Task: estimate the r2SCAN+rVV10 result for Ba2Ca (P-3m1).
Answer: density ρ 3.12 g/cm3, cohesive energy of the solid 2.18 eV per atom and N(E_F) 0.989 per eV per atom

Q: What does r2SCAN+rVV10 give for Br2Cl2Ni (P-3m1)?
A: The volume per atom is 24 Å3/atom.

Q: What does DFT-r2SCAN give for copper aluminate (I41/amd)?
A: The E_f is -2.5 eV per atom.
As measured, CuAl2O4 (Fd-3m) has a formation enthalpy of -1824 kJ/mol (powder, DSC of the reaction with CO).

Q: What does r2SCAN+rVV10 give for KOH·3H2O (Cmm2)?
A: The density ρ is 1.93 g/cm3, the formation energy ΔE_cp relative to the most competing phases is 28 meV/atom and the cohesive energy of the solid is 3.57 eV per atom.

Q: What does DFT-PBE give for K2LiO4V (C2/m)?
A: The volume per atom is 16 Å3/atom.
In the lab, it shows a volume of 15.24 Å³/atom (diffraction).

Task: estimate the DFT-r2SCAN result for CdCsLiTe2 (I-4m2).
Answer: density ρ 4.88 g/cm3 and formation energy ΔE_cp relative to the most competing phases -41 meV/atom

Task: estimate the HSEsol result for AgKSe (P63/mmc).
Answer: theoretical E_g 1.0 eV

Q: What does r2SCAN+rVV10 give for PbS2Ta2 (P-6m2)?
A: The E_f is -0.4 eV per atom.

Q: What does DFT-r2SCAN give for Co7La2 (R-3m)?
A: The volume per atom is 15 Å3/atom.

Q: What does DFT-r2SCAN give for BaC2CdO6 (R-3c)?
A: The E_f is -1.9 eV per atom.

Task: estimate the DFT-r2SCAN result for chromium monogermanide (P213).
Answer: largest atomic magnetic moment 2.66 μ_B, volume magnetization μ_0M 0.00 T, unsigned degree of spin polarisation at E_F 0.0 % and ferromagnetic stabilization energy relative to the lowest competing magnetic order -82 meV per magnetic atom

Q: What does DFT-HSE06 give for CaF4Lu2O2 (P-3m1)?
A: The E_f is -4.0 eV per atom.

Task: estimate the r2SCAN+U result for CsCoO2 (I4122).
Answer: volume per atom 19 Å3/atom

Q: What does optB86b-vdW give for AlCl2F (Immm)?
A: The E_f is -2.4 eV per atom.

Q: What does DFT-r2SCAN give for Ga12Lu4Pt (Im-3m)?
A: The volume per atom is 18 Å3/atom.

Q: What does r2SCAN+rVV10 give for β-iron(II) selenide (P4/nmm)?
A: The density ρ is 5.33 g/cm3 and the cohesive energy of the solid is 4.20 eV per atom.
In experiments on it, the density is 6.7 g/cm³ (300 K) and the cohesive energy is 707 kJ/mol (heats of formation).

Q: What does DD-r2SCANH with spin-orbit coupling give for Ir2MoO6 (P312)?
A: The theoretical E_g is 0.8 eV.

Q: What does DFT-r2SCAN give for Nb3O6Ti (R-3)?
A: The magnetic moment per atom is 0.0 μB/atom.

Task: estimate the r2SCAN+rVV10 result for IPuS (Pmmn).
Answer: E_f -1.8 eV per atom

Task: estimate the DFT-r2SCAN result for TaReRu2 (Fm-3m).
Answer: magnetic moment per atom 0.7 μB/atom

Task: estimate the r2SCAN+rVV10 result for I4PdTl2 (P21/c).
Answer: E_f -0.5 eV per atom

Task: estimate the r2SCAN+U result for F15V3Zr2 (P2/m).
Answer: magnetic moment per atom 0.0 μB/atom

Q: What does the Bethe-Salpeter equation (on r2SCAN's bands, from HSE06's gap) give for Li47N11Te7 (Cm) (gap: HSE06)?
A: The energy of the lowest optically active exciton (with E_g from HSE06) is 3.01 eV.

Q: What does DFT-PBE give for potassium perchlorate (Cmcm)?
A: The theoretical E_g is 5.5 eV.
Measurements on KClO4 (Pnma) find a band gap of 6.0 eV (approximate value).